Calculated properties

With r2SCAN+rVV10, we obtain for ordered Li2Hg0.5Cd0.5SnS4 in P1, triclinic a ΔEf of -0.90 eV per atom.

With r2SCAN+rVV10, we obtain for elemental silver in P2/m, monoclinic (spin polarization neglected) a ΔEf of 0.08 eV per atom.

Calculations on Mg3Zn12GeF32 in C2 with r2SCAN+rVV10 yield a ΔEf of -2.81 eV per atom.

With r2SCAN meta-GGA, we obtain for CeSmN2 in R-3m a ΔEf of -1.73 eV per atom.

With HSE06 hybrid DFT, we obtain for NaHfBO4 in Pnma, orthorhombic a ΔEf of -2.85 eV per atom.

With r2SCAN+rVV10, we obtain for ThGa2 in P6/mmm, hexagonal (spin polarization neglected) a ΔEf of -0.74 eV per atom. When ThGa2 (I41/amd) is measured, the formation enthalpy is -165.3 kJ/mol (298.15 K, high-temperature gallium solution calorimetry).

With r2SCAN meta-GGA, we obtain for Cu7GaAl6O14 in R-3 a ΔEf of -2.17 eV per atom.

With r2SCAN+rVV10, we obtain for PaZr4Ti2MoSe16 in C2/m, monoclinic a ΔEf of -1.36 eV per atom.

Calculations on BiSb3Te6 in R3m, rhombohedral with r2SCAN+rVV10 yield a ΔEf of -0.17 eV per atom.

Calculations on ZrMo2C2 in R-3m, rhombohedral with r2SCAN meta-GGA yield a ΔEf of -0.40 eV per atom.

Calculations on ordered LiBaAs0.5P0.5 in Pmmn, orthorhombic with HSE06 hybrid DFT yield a ΔEf of -1.09 eV per atom.

With r2SCAN meta-GGA, we obtain for HoNi6Pt24Pb in P4/mmm, tetragonal a ΔEf of -0.20 eV per atom.

With r2SCAN meta-GGA, we obtain for Na2Ra2BaHgAs2S2 in P-3m1 a ΔEf of -1.34 eV per atom.

Calculations on alpha-quartz germanium oxide in P3_121, trigonal with r2SCAN+rVV10 yield a ΔEf of -1.80 eV per atom. Experimentally, it has a formation enthalpy of -131.7 kcal/mol (quartz type).

With r2SCAN+rVV10, we obtain for BaAgZnAlTe4 in I-4 a ΔEf of -0.80 eV per atom.

With r2SCAN+rVV10, we obtain for Nd5B4C4Se2S3 in Cmce a ΔEf of -1.31 eV per atom.

Calculations on Cs2PtAu2 in Cmce, orthorhombic with r2SCAN+rVV10 yield a ΔEf of -0.27 eV per atom.

Calculations on tantalum(V) oxide in Immm, orthorhombic with HSE06 hybrid DFT yield a ΔEf of -2.86 eV per atom. Experimentally, Ta2O5 (phase not stated) has a formation enthalpy of -2050 kJ/mol (298 K).

Calculations on HgBe7Te8 in Pm, monoclinic with r2SCAN meta-GGA yield a ΔEf of -0.39 eV per atom.

With r2SCAN meta-GGA, we obtain for Gd6MoO12 in R-3, rhombohedral a ΔEf of -3.45 eV per atom.

Calculations on CrCo2Pt4 in C2/m, monoclinic with r2SCAN meta-GGA yield a ΔEf of -0.22 eV per atom.

Calculations on Sr3GeO in P6_3/mmc, hexagonal with r2SCAN+rVV10 yield a ΔEf of -1.58 eV per atom.

With r2SCAN+D4, we obtain for AgCuSb2S4 in C2/c, monoclinic a ΔEf of -0.27 eV per atom.

Calculations on SrH2S4 in P-1 with rev-vdW-DF2 yield a ΔEf of -0.63 eV per atom.